Simulation summary

## La2FeAlO6 in P4/mmm, tetragonal, at a pressure of 10 GPa
BLYP results
remark: doubtful
magnetization M: 0.21 μB per atom

## Ti2HfCN2 in P3m1, -4.5% biaxial strain in the (11-20) plane
PBEsol results
DOS near E_F (about ±0.2 eV): 0.313 states/eV per atom
strain energy: 85.55 meV/atom
average of the two in-plane principal stresses (tension taken as positive): -31.38 GPa

## FeCo3 in Pmmm, orthorhombic
PET-OMat-S (machine-learned potential) results
ΔH_f: 0.02 eV atom⁻¹

## Mg3ZnO4 in P4/mmm, tetragonal
PBE results
G_H: 101.0 GPa
Young's modulus (Voigt–Reuss–Hill average): 248.4 GPa
stiffness matrix element C11: 302.8 GPa
stiffness matrix element C12: 52.76 GPa
stiffness matrix element C13: 103.7 GPa

## RhPtAl2 in C2/m, monoclinic
PET-OMat-S (machine-learned potential) results
bulk modulus K: 161 GPa

## Rh3AgB4 in Pmm2, +1.5% uniaxial strain along [001]
PBE results
atomic volume: 10.7 Å3/atom

## ZnSe in P4/nmm
r²SCAN+D3(BJ) results
bulk modulus K: 28 GPa
measured: ZnSe (F-43m): bulk modulus 64.9 GPa (polycrystal, ultrasonic pulse-echo overlap)

## BaSrZrPbO6 in Pmmm, orthorhombic, with the lattice vectors of BaSrZrTiO6
rVV10+U results
remark: doubtful
harmonic mean of the directional hole effective masses: 0.793 m_0

## ZrNbC2 in R-3m, rhombohedral, uniaxially strained by +1.5% along [0001], zero transverse strain
optB88-vdW results
density of states at the Fermi energy: 0.348 states/eV per atom
⟨v_F⟩: 6.491 10⁵ m/s

## SnCdSeTe in P4/mmm, tetragonal, with the lattice vectors of SnGeSeTe
PBE results
remark: without LO-TO splitting
highest-frequency Γ mode without LO–TO splitting: 124 cm-1

## FeRuCo2Ni2 in Pm, +1% uniaxial strain along [010]
PBE results
magnetization M: 1.14 μB per atom

## W3PtS8 in P-6m2, hexagonal
PBE+D3(BJ) results
atomic volume: 17.6 Å3/atom